DFT results

GFN1-xTB (tight binding) run on zinc-blende SiGe (remark: without LO-TO splitting) finished: highest zone-center phonon = 333 cm⁻¹; vs expt.: Si0.5Ge0.5 (diamond-type random alloy, Fd-3m): highest zone-centre phonon = 490 cm⁻¹ (film, 300 K, Raman scattering)
GFN1-xTB (tight binding) run on HfTi5C3N3 [Pm] (remark: without LO-TO splitting) finished: highest zone-center phonon = 616 cm⁻¹
GGA-PBE run on Ca₄ZnBi [P4mm, #99] (remark: without LO-TO splitting) finished: highest zone-center phonon = 217 cm⁻¹
GGA-PBEsol run on B₃PAs₂ [Imm2, #44], +2.4% biaxial strain in the (100) plane (remark: without LO-TO splitting) finished: highest zone-center phonon = 725 cm⁻¹